Calculated properties

r²SCAN+D3(BJ) run on tantala (Ta2O5) (space group #2) finished: calculated minimum direct band gap = 4.053 eV; vs experiment: Ta2O5 (Amm2): band gap = 4.0 eV (powder, diffuse reflectance)
HSE06 run on C26H18N4Ni (space group #36), external pressure of 6 GPa finished: calculated minimum direct band gap = 1.758 eV, harmonic average of the effective mass of holes over crystal directions = 1.221 mₑ
r2SCAN run on ordered In0.4Al0.6N (space group #12) finished: calculated minimum direct band gap = 2.889 eV
HSE06 run on TlI-type tin(II) sulfide, +1% isotropic strain within the (010) plane finished: calculated minimum direct band gap = 1.236 eV, harmonic average of the effective mass of holes over crystal directions = 0.143 mₑ; vs experiment: unstrained SnS (Pnma): smallest direct gap = 1.23 eV (20 K, photoreflectance); unstrained SnS (orthorhombic, Pnma): hole mass = 0.95 m_e (density-of-states)
PBEsol run on ordered Si0.75Ge0.25C (space group #38), external pressure of 12 GPa finished: calculated minimum direct band gap = 2.428 eV
r2SCAN run on BiYLa2O4Te2 (space group #38) finished: calculated minimum direct band gap = 1.735 eV
OFR2 run on Pb3MgS2Se2 (space group #160) finished: calculated minimum direct band gap = 0.731 eV
PBEsol run on Ca2OSe (space group #129) finished: calculated minimum direct band gap = 2.340 eV
B1WC run on ordered In0.5Al0.5BP2 (space group #121) finished: calculated minimum direct band gap = 1.371 eV
PBEsol run on ordered ZnInAsSe0.5S0.5 (space group #6) (remark: doubtful: the gap is so narrow that the bands may be crossed or inverted) finished: calculated minimum direct band gap = 0.018 eV
r²SCANh run on Al6P3AsSb2 (space group P3m1), on the lattice of Ga6P3AsSb2 finished: calculated minimum direct band gap = 1.496 eV
DD-r²SCANH run on wurtzite CdS (space group P63mc), +0.5% uniaxial strain along [1-100] finished: calculated minimum direct band gap = 2.533 eV; vs experiment: unstrained CdS (P63mc): band gap = 2.42 eV
HSE06+D3(BJ) run on C4Br2F6Te (space group #15) finished: calculated minimum direct band gap = 3.645 eV, harmonic average of the effective mass of holes over crystal directions = 2.034 mₑ
r2SCAN run on Zn2Hg2SnSe5 (space group #160) (remark: doubtful: the gap is so narrow that the bands may be crossed or inverted) finished: calculated minimum direct band gap = 0.141 eV
GW (G₀W₀@PBEsol) run on Ga2AlPAs2 (space group Imm2), -3% biaxial strain in the (010) plane, other dimensions held finished: calculated minimum direct band gap = 1.860 eV
WC run on moissanite-6H (silicon carbide) finished: calculated minimum direct band gap = 3.059 eV; vs experiment: SiC (cubic, F-43m): smallest direct gap = 6.0 eV (300 K)
r2SCAN run on BaSiSb2O8 (space group #12), keeping the BaSiP2O8 lattice finished: calculated minimum direct band gap = 1.914 eV
HSE06 run on AlNa2BO4 (space group #82) finished: calculated minimum direct band gap = 6.637 eV
HSE06 run on AuTlI4 (space group C2/m), at 0.5 GPa finished: calculated minimum direct band gap = 1.344 eV, median optical transition energy = 5.035 eV
TASK run on BiHgBaNa (space group #216) finished: calculated minimum direct band gap = 1.716 eV
HSE06 run on CaGa2Se2Te2 (space group Cccm), +3.6% biaxial strain in the (001) plane finished: calculated minimum direct band gap = 1.847 eV, harmonic average of the effective mass of holes over crystal directions = 0.574 mₑ, strain energy = 17.30 meV per atom, direction-averaged in-plane stress σ_ip (positive for tension) = 2.522 GPa
vdW-DF3-opt2 run on K4CdAs2 (space group R-3m) finished: calculated minimum direct band gap = 0.674 eV
r²SCANh run on Pb2SnTeO4Br2 (space group #38), -2.4% isotropic strain within the (100) plane finished: calculated minimum direct band gap = 2.513 eV
r2SCAN run on AgLa5S8 (space group #82), +1.6% (100) biaxial strain, out-of-plane dimension fixed finished: calculated minimum direct band gap = 2.310 eV
GW (G₀W₀@HSE06) run on Al8N2AsP3Sb2 (space group #5), keeping the Ga8N2AsP3Sb2 lattice finished: calculated minimum direct band gap = 1.872 eV, median optical transition energy = 5.291 eV
r2SCAN run on MgHgZnSe3 (space group P63mc), at 6 GPa finished: calculated minimum direct band gap = 0.963 eV
HSE06 run on Zn3Mg3Se5Te (space group #156), keeping the Cd3Zn3Se5Te lattice finished: calculated minimum direct band gap = 1.659 eV, median optical transition energy = 6.279 eV
HISS run on C16H11ClO (space group #1), +2.25% [010] uniaxial strain, lateral dimensions fixed finished: calculated minimum direct band gap = 3.415 eV, harmonic average of the effective mass of holes over crystal directions = 2.887 mₑ
WC run on TlLaIn2Cl6 (space group R3) finished: calculated minimum direct band gap = 3.283 eV
GW (G₀W₀@PBEsol) run on TaSrNO2 (space group #46), -1.5% isotropic strain within the (001) plane finished: calculated minimum direct band gap = 1.832 eV; vs experiment: unstrained TaSrNO2 (I4/mcm): optical gap = 2.1 eV (powder, diffuse reflectance onset)
HSE06 run on Zr3Sr2O8 (space group #12) finished: calculated minimum direct band gap = 5.760 eV, harmonic average of the effective mass of holes over crystal directions = 2.138 mₑ
AM05 run on KO3Br (space group P21/m) finished: calculated minimum direct band gap = 4.107 eV